* Mg8Sn3Si in Pm-3m: HSE06 calculated band gap 0.34 eV
* Se in C2/m: r2SCAN+rVV10 calculated band gap 0.54 eV [experiment: Se (hexagonal, P3121): band gap 1.74 eV (300 K, direct)]
* MnVF6 in P-1: HSE06 calculated band gap 2.43 eV
* Ag1 Pb1 Tb1 in No. 186: HSE06 (remark: 4f levels left out) calculated band gap 0.00 eV
* Na1 S6 Sr3 Ta1 in No. 167: HSE06 calculated band gap 2.18 eV
* As2 Si1 Zn1 in No. 160: HSE06 calculated band gap 0.00 eV [experiment: As2 Si1 Zn1 (I-42d): band gap 1.7 eV]
* FePtSb6 in C2/m: HSE06 calculated band gap 0.45 eV
* F6 Mn1 Rb2 V1 in No. 225: HSE06 calculated band gap 3.63 eV
* Mg3 Pt1 Sc3 Si2 in No. 189: r2SCAN calculated band gap 0.00 eV
* LiTl2U2S6 in C2/m: r2SCAN+rVV10 calculated band gap 0.00 eV
* C12H10Cl2Cu2N2 in No. 14: HSE06 calculated band gap 1.82 eV
* C6H14N8O2 in No. 15: HSE06 calculated band gap 6.51 eV